DFT results

Crystal & Symmetry & Case & Method & Remark & Result & experiment \\
\hline
AlNi$_4$Lu & F-43m & - & PBEsol & without LO-TO splitting & highest Γ-point phonon frequency 360 cm⁻¹ & - \\
trigonal barium silicide & P-3m1 & - & PBEsol & - & electronic DOS in a window of about ±0.2 eV centered on the Fermi energy 0.377 states/eV per atom; average Fermi velocity 5.742 10⁵ m/s; isotropically averaged Drude plasma energy 4.105 eV; in-plane Drude plasma frequency 4.392 eV; unscreened plasma frequency along c 3.460 eV; mean ρ$_0$ × λ over crystal directions 20.31 10⁻¹⁶ Ω m² & - \\
WZrGe$_2$Si$_2$ & C2/m & - & PBEsol & - & longitudinal sound speed in the polycrystalline material 6.073 km/s; aggregate shear-wave velocity V$_S$ 3.744 km/s; Debye temperature (elastic) 492.2 K & - \\
dinickel orthosilicate spinel & - & +3% biaxial strain in the (111) plane, other dimensions held & r2SCAN & - & maximum site-projected spin moment 1.693 μB; strain energy 25.40 meV atom⁻¹; half-trace of the in-plane stress tensor (compression negative) 13.68 GPa & Ni2SiO4 (Pnma): ordered moment 2.08 μB (for Ni, the larger of two sites' moments, at 2 K, by neutron diffraction, on a powder) \\
InAlSb2 & Pmmn & - & LDA & - & electronic DOS in a window of about ±0.2 eV centered on the Fermi energy 0.394 states/eV per atom & - \\
NaRhSSe & R3m & - & r2SCAN & - & cell volume per atom 19.3 Å^3/atom & - \\
rhombohedral barium bismuth oxide & R-3 & +1.6% uniaxial strain along [0001] & M06-SX & - & calculated min. direct gap 2.566 eV; strain energy 1.610 meV atom⁻¹; tension-positive uniaxial stress 2.081 GPa & - \\
BaZnOSe & P3m1 & - & r2SCAN+rVV10 & - & cell volume per atom 22.6 Å^3/atom & - \\
carbon (C) & Fd-3m & +1.12% shear strain between [001] and [110] & PBEsol & - & lowest zone-center optical phonon frequency (negative if imaginary) 1292 cm⁻¹; orientationally averaged electronic relative permittivity ε$_r$,∞ 5.875; polarization-averaged long-wavelength refractive index 2.424 & unstrained C (diamond, Fd-3m): electronic permittivity 5.66 (square of optical refractive index), refractive index 2.41 (at 600 nm) \\
HfGe$_3$O$_8$ & P2/m & on the lattice of HfTi3O8 & HSE06 & - & calculated band gap 2.68 eV & - \\
Pd$_2$V & Immm & -2.4% uniaxial strain along [001] & MEAM (force field) & - & cell volume per atom 14.3 Å^3/atom & unstrained Pd2V (Immm): volume 14.18 Å³/atom (diffraction) \\
W$_2$HfN$_2$ & Immm & - & r2SCAN+rVV10 & - & electronic DOS in a window of about ±0.2 eV centered on the Fermi energy 0.338 states/eV per atom & - \\
Ca2WSeO8 & I-4 & - & r2SCAN & - & formation enthalpy -2.36 eV atom⁻¹ & - \\
PtRh$_2$Ru & I-4m2 & +0.5% uniaxial strain along [001] & r2SCAN & without LO-TO splitting & highest Γ-point phonon frequency 213 cm⁻¹ & - \\
CdNa$_2$STe & P3m1 & - & HSE06 & - & cell volume per atom 26.6 Å^3/atom & - \\
Pb$_4$HgS$_5$ & R-3m & - & PBE0 & - & calculated band gap 1.57 eV & - \\